{"formula": "tetragonal cesium superoxide", "sg": "I4/mmm", "case": "ε_biax = -2.4% in the (001) plane", "xc": "DFT (PBEsol)", "V/N [Å^3/atom]": 21.3, "observed": "unstrained CsO2 (I4/mmm): volume 24.55 Å³/atom (diffraction)"}
{"formula": "trigonal Cu2ZnSnO4", "sg": "P-3m1", "xc": "DFT (PBE)", "V/N [Å^3/atom]": 13.9}
{"formula": "trigonal SiGe11", "sg": "P3m1", "xc": "DFT (PBE)", "V/N [Å^3/atom]": 23.6}
{"formula": "cubic ordered Cd0.25Zn0.75S", "sg": "P-43m", "xc": "Stillinger-Weber (force field)", "V/N [Å^3/atom]": 21.1}
{"formula": "hexagonal Rb3Mn2NiF9", "sg": "P63/mmc", "xc": "PBE+U", "V/N [Å^3/atom]": 15.9}
{"formula": "cubic copper(I) oxide (Cu2O)", "sg": "Pn-3m", "xc": "AM05", "V/N [Å^3/atom]": 12.7, "observed": "volume 12.97 Å³/atom (diffraction)"}
{"formula": "NaNbO3", "sg": "R3m", "xc": "DFT (PBE)", "V/N [Å^3/atom]": 12.8, "observed": "NaNbO3 (Pbcm): volume 11.88 Å³/atom (diffraction)"}
{"formula": "rhombohedral Pb2Si3C3Sn2", "sg": "R3m", "case": "P = 12 GPa", "xc": "PET-OMat-S (machine-learned potential)", "V/N [Å^3/atom]": 16.5}